NaAuCdSiS2Se2 (P1)
functional: TASK
hole effective mass (harmonic mean over directions): 2.042 mₑ

Al5N2P2Sb (R3m)
functional: r2SCAN+SOC
formation energy: -0.51 eV atom⁻¹

NiAlIn (F-43m)
functional: MS2
remark: doubtful: it includes the strain energy of another functional's geometry
E_mix (ref. NiIn2 and NiAl2, both Fm-3m): 58.21 meV atom⁻¹

NaN3 (C2/m)
functional: PET-OMAD-S (machine-learned potential)
volume: 14.6 Å^3/atom

Ba2GaNbO6 (Fm-3m)
functional: HSE06
calculated lowest direct bandgap: 4.836 eV

C15 ZrCr2 (Fd-3m)
functional: r2SCAN
average DOS within approximately ±0.2 eV of the Fermi level: 0.603 states/eV per atom

CdPt5As (P4/mmm)
functional: HSE06
average DOS within approximately ±0.2 eV of the Fermi level: 0.345 states/eV per atom

Eu2FeH6 (Fm-3m)
functional: MACE-MPA-0 (machine-learned potential)
softest optical mode frequency at q = 0 (negative if unstable): 114.6 cm^-1

Mg2CdZn3Te6 (P3m1), biaxially strained by +2.4% in the (0001) plane
functional: PET-OMat-S (machine-learned potential)
volume: 33.3 Å^3/atom

LiNO3 (R-3c)
functional: PBEsol
remark: without LO-TO splitting
top zone-centre optical mode: 1410 cm^-1
lab value: highest zone-centre phonon = 1385 cm⁻¹ (single crystal, polarized Raman spectroscopy)

AlInO2 (I4mm)
functional: MACE-MPA-0 (machine-learned potential)
K_0: 99 GPa

Cu4Zn3Al (I4/mmm)
functional: HSE06
remark: without LO-TO splitting
top zone-centre optical mode: 276 cm^-1